PET-OMat-S (machine-learned potential) run on rhombohedral Sc3InAlN5 [R3m, rhombohedral] finished: shear modulus (VRH average) = 113.9 GPa, Hill-averaged Young's modulus = 286.1 GPa, C11 = 373.9 GPa, C12 = 124.6 GPa, C13 = 90.29 GPa, C33 = 397.2 GPa
MACE-MPA-0 (machine-learned potential) run on rhombohedral Hf2ZrTi2N5 [R-3m, rhombohedral] finished: shear modulus (VRH average) = 133.8 GPa, Hill-averaged Young's modulus = 342.6 GPa, C11 = 436.1 GPa, C12 = 163.3 GPa, C13 = 181.8 GPa, C33 = 411.1 GPa
PET-MAD-S 1.6 (machine-learned potential) run on tetragonal NaCuI2 [P4/mmm, tetragonal] finished: shear modulus (VRH average) = 15.31 GPa, Hill-averaged Young's modulus = 39.40 GPa, C11 = 53.92 GPa, C12 = 20.26 GPa, C13 = 19.42 GPa, C33 = 51.11 GPa
SevenNet-l3i5 (machine-learned potential) run on trigonal MnNiBi2 [P-3m1, trigonal] finished: shear modulus (VRH average) = 27.31 GPa, Hill-averaged Young's modulus = 73.12 GPa, C11 = 96.32 GPa, C12 = 55.57 GPa, C13 = 64.74 GPa, C33 = 128.8 GPa
MACE-MPA-0 (machine-learned potential) run on B1 scandium phosphide finished: shear modulus (VRH average) = 73.77 GPa, Hill-averaged Young's modulus = 178.2 GPa, C11 = 239.6 GPa, C12 = 32.59 GPa, C44 = 58.65 GPa, Hill-averaged Poisson ratio = 0.208
SevenNet-l3i5 (machine-learned potential) run on PtMgO2 [R-3m] finished: shear modulus (VRH average) = 47.59 GPa, Hill-averaged Young's modulus = 127.9 GPa, C11 = 143.7 GPa, C12 = 73.71 GPa, C13 = 112.6 GPa, C33 = 592.5 GPa
EAM (force field) run on cubic palladium [Fm-3m, cubic] finished: shear modulus (VRH average) = 49.37 GPa, Hill-averaged Young's modulus = 136.6 GPa, C11 = 232.8 GPa, C12 = 175.7 GPa, C44 = 71.29 GPa; vs experiment: shear modulus = 43.6 GPa (fcc, 298 K, annealed), Young's modulus = 124 GPa (in tension), C11 = 227.1 GPa (fcc, 298 K), C12 = 176.04 GPa (single crystal, 300 K), C44 = 71.2 GPa (0 K, adiabatic)
PET-OMat-S (machine-learned potential) run on orthorhombic TaTi3Si4 [Pmmm, orthorhombic] finished: shear modulus (VRH average) = 53.47 GPa, Hill-averaged Young's modulus = 142.4 GPa
GGA-PBE run on rock-salt silver chloride finished: shear modulus (VRH average) = 6.86 GPa, Hill-averaged Young's modulus = 19.52 GPa, C11 = 52.57 GPa, C12 = 36.90 GPa, C44 = 6.28 GPa; vs experiment: shear modulus = 8.1 GPa (rock salt, 300 K, Hill average of single-crystal constants, ultrasonic pulse), Young's modulus = 20 GPa, C11 = 59.85 GPa (NaCl type, single crystal, 300 K), C12 = 36.11 GPa (NaCl type, single crystal, 300 K), C44 = 6.16 GPa (rock-salt, single crystal, 300 K)
PET-OMat-S+D3(BJ) (machine-learned potential) run on anti-Ruddlesden-Popper Ba4Sb2O finished: shear modulus (VRH average) = 21.26 GPa, Hill-averaged Young's modulus = 53.51 GPa, C11 = 74.81 GPa, C12 = 19.74 GPa, C13 = 20.69 GPa, C33 = 62.03 GPa
PET-OMAD-S (machine-learned potential) run on rhombohedral MgHfBi2 [R-3m, rhombohedral] finished: shear modulus (VRH average) = 21.65 GPa, Hill-averaged Young's modulus = 57.61 GPa, C11 = 85.38 GPa, C12 = 33.02 GPa, C13 = 48.97 GPa, C33 = 79.36 GPa
PET-OMAD-S (machine-learned potential) run on hexagonal gallium antimonide [P63/mmc, hexagonal] finished: shear modulus (VRH average) = 7.69 GPa, Hill-averaged Young's modulus = 22.17 GPa, E − EWZ = 186.1 meV/atom; vs experiment: GaSb (F-43m): shear modulus = 34.2 GPa (isotropic average of measured elastic constants); GaSb (cubic, F-43m): Young's modulus = 76 GPa (298 K)